Computed values

crystal	symmetry	system	lab value	method	remark	result
Au₅Rh₃	I-4m2	-	-	GGA-PBEsol	-	density of states within about 0.2 eV of the Fermi energy 1.228 states/eV per atom
WHfSi₂C₄	P3m1	10% unlike-species pairs, P3m1 ordering	-	LAK	doubtful: it includes the strain energy of another functional's geometry	formation enthalpy 0.05 eV per atom
Zn₄Sb₂S	I4/mmm	-	-	r2SCAN meta-GGA	-	atomic volume 22.4 Å³/atom
SnTiMg₄O₈	P-1	-	-	rigid-ion Morse (force field)	without LO-TO splitting	highest-frequency Γ mode without LO–TO splitting 803 cm-1
ScInGaCoO6	R3	-	-	PBE0	-	atomic volume 10.5 Å³/atom
Al4GaNP4	Imm2	+2% uniaxial strain along [001]	-	DFT-LDA	-	conduction-band effective mass 0.19 m₀
NbGeO₄	Cmmm	-	-	DFT-LDA	-	density of states within about 0.2 eV of the Fermi energy 0.264 states/eV per atom
C₆H₄Br₂O₂Se	Pc	at a pressure of 1 GPa	C6H4Br2O2Se (Pc) at ambient pressure: volume 13.96 Å³/atom (120 K, diffraction)	rVV10	-	atomic volume 12.8 Å³/atom